Computed values

compound & space group & system & experiment & functional & ionization potential [eV] \\
\hline
CuTeBr & #70 & two-dimensional structure, 2 ML & - & rev-vdW-DF2 & 5.22 \\
ZnSiN2 (11-20) surface & #156 & thickness t = 9.2 Å & - & HSE06@PBE & 6.16 \\
tetragonal BiOI & #129 & two-dimensional structure, 1 layer thick & - & revPBE+D3(BJ) & 6.47 \\
CuPt-type In0.5Ga0.5P (11-20) surface & - & thickness t = 8.0 Å & - & rSCAN & 5.62 \\
chalcopyrite CuInSe2 & I-42d & (110) surface, 6.2 Å film & CuInSe2 (I-42d): ionisation energy = 5.65 eV (single crystal, (011) face, photoelectron spectroscopy) & PBE & 5.17 \\
ordered Mg0.5Cd0.5Cl2 & #12 & two-dimensional structure, 1 layer thick & - & HSE06 & 8.87 \\
HfTiO4 & - & (100) film, about 8 Å thick, with Se for the outermost O & - & PBE & 6.97 \\
HfSn2S5Se & Cm & sheet, 1 layer & - & HSE06@PBE & 6.66 \\